Calculated properties

Task: estimate the DFT (LDA) result for trigonal ScGaN2 (scandium gallium nitride) (space group P3m1) ((11-20)-plane biaxial strain: +1.5%).
Answer: strain energy per atom 4.365 meV/atom and mean in-plane stress (negative in compression) 3.796 GPa

Q: What does DFT-PBE give for orthorhombic ReCrO4 (rhenium chromium oxide) (space group Immm) (uniaxially strained by +1.5% along [001])?
A: The first-shell Cr bond distance (max.) is 2.143 Å and the mean transverse normal strain is -0.222 %.

Task: estimate the AM05 result for TiSiO4 (space group F-43m).
Answer: calculated E_g 4.1 eV

Task: estimate the SevenNet-l3i5 (machine-learned potential) result for CsCl-type ZnTi (remark: without LO-TO splitting).
Answer: highest optical phonon frequency at Γ 223 cm⁻¹

Task: estimate the GFN1-xTB (tight binding) result for trigonal HfSi3C2Ge2 (space group P3m1).
Answer: N(E) within ~0.2 eV of E_F 0.360 states/eV per atom

Task: estimate the DFT-PBEsol result for tetragonal In3Te2S (space group I4/mmm) (at 3 GPa).
Answer: N(E) within ~0.2 eV of E_F 0.414 states/eV per atom

Q: What does DFT-PBE give for WZ InAs?
A: The average distance from each atom to its closest neighbor is 2.678 Å, the cell parameter a is 4.368 Å, the c-axis length is 7.176 Å and the avg. NN distance at the In site (4 neighbors) is 2.680 Å.
In the lab, InAs (P63mc) shows a = 4.274 Å (wurtzite).

Q: What does MACE-MPA-0 (machine-learned potential) give for orthorhombic MgKHBr2 (space group Pmmm)?
A: The mean atomic volume is 24 Å³ per atom.

Task: estimate the WC result for hexagonal Pt-Bi compound PtBi (space group P6_3/mmc) (with the lattice vectors of PtSn).
Answer: N(E) within ~0.2 eV of E_F 0.421 states/eV per atom and average Fermi velocity 8.865 10⁵ m/s

Q: What does SevenNet-0 (machine-learned potential) give for HgTiO3 (space group R-3c)?
A: The ΔH_f is -1.9 eV atom⁻¹.

Task: estimate the DFT-PBEsol result for monoclinic Li7Mn4CoO12 (lithium manganese cobalt oxide) (space group C2) (remark: not the ground state).
Answer: magnetic moment 0.6 μB/atom

Task: estimate the rVV10 result for trigonal Ge2SbInTe5 (space group P3m1) ((0001)-plane biaxial strain: -2.4%).
Answer: N(E) within ~0.4 eV of E_F 0.290 states/eV per atom, strain energy per atom 7.430 meV/atom and mean in-plane stress (negative in compression) -1.548 GPa

Task: estimate the DFT-PBE result for Li6ZnO4 (space group P42/nmc) (+1.5% biaxial strain in the (001) plane).
Answer: cell parameter a 6.667 Å, c-axis length 4.645 Å, ρ 2.751 g cm⁻³, average distance from each atom to its closest neighbor 1.956 Å, shortest O–X distance (X in the first shell) 1.927 Å and first-shell O bond distance (max.) 2.138 Å

Q: What does GFN1-xTB (tight binding) give for trigonal InGaAlAs3 (indium gallium aluminum arsenide) (space group P3m1)?
A: The isotropic shear modulus μ (Hill approximation) is 17.61 GPa, the Hill-averaged Young's modulus is 48.15 GPa, the elastic stiffness coefficient c11 is 92.36 GPa, the elastic stiffness coefficient c12 is 45.92 GPa, the elastic stiffness coefficient c13 is 42.66 GPa and the elastic stiffness coefficient c33 is 96.85 GPa.

Q: What does DFT-PBE give for orthorhombic Y2ScTaO7 (yttrium scandium tantalum oxide) (space group Cmmm) (with the lattice vectors of La2ScTaO7)?
A: The harmonic average of the effective mass of holes over crystal directions is 1.615 m_0.

Q: What does DFT-PBE give for a two-dimensional (2D) nanosheet of MoSe2 (molybdenum selenide)?
A: The ionization potential (IP) is 5.3 eV.

Task: estimate the PET-OMat-S (machine-learned potential) result for cubic Fe (space group Fm-3m).
Answer: mean atomic volume 10 Å³ per atom
Experimentally, Fe (Im-3m) has a volume of 11.64 Å³/atom (10 K, diffraction).

Task: estimate the DFT-r2SCAN result for orthorhombic Ti3VO8 (titanium vanadium oxide) (space group Immm).
Answer: largest single-site spin moment (m_max) 0.940 μ_B

Task: estimate the GW (G0W0 from PBEsol) result for cubic TiBaO3.
Answer: calculated minimum direct band gap 3.256 eV
When it is measured, the band gap is 3.41 eV (thermal gap from high-temperature equilibrium conductivity (above 600 C), conductivity minimum vs PO2).

Task: estimate the HSE06@PBE result for cubic PbCsCl3 (space group Pm-3m) ((001)-plane biaxial strain: -1.6%).
Answer: calculated E_g 2.5 eV

Q: What does DFT-PBEsol give for rhombohedral InGa2AlSb4 (indium gallium aluminum antimonide) (space group R3m) (remark: without LO-TO splitting)?
A: The highest optical phonon frequency at Γ is 316 cm⁻¹.

Q: What does r2SCAN+rVV10 give for tetragonal Pt-Bi compound Pt2Bi (space group P4/nmm)?
A: The N(E) within ~0.2 eV of E_F is 0.454 states/eV per atom.

Task: estimate the GFN1-xTB (tight binding) result for hexagonal In3PAs2 (space group P6_3mc).
Answer: isotropic shear modulus μ (Hill approximation) 16.44 GPa, Hill-averaged Young's modulus 45.04 GPa, elastic stiffness coefficient c11 79.46 GPa, elastic stiffness coefficient c12 49.70 GPa, elastic stiffness coefficient c13 39.68 GPa and elastic stiffness coefficient c33 104.9 GPa

Q: What does DFT-r2SCAN give for In2O3 (space group C2/m) (-2% biaxial strain in the (100) plane)?
A: The strain energy per atom is 9.479 meV/atom and the mean in-plane stress (negative in compression) is -5.605 GPa.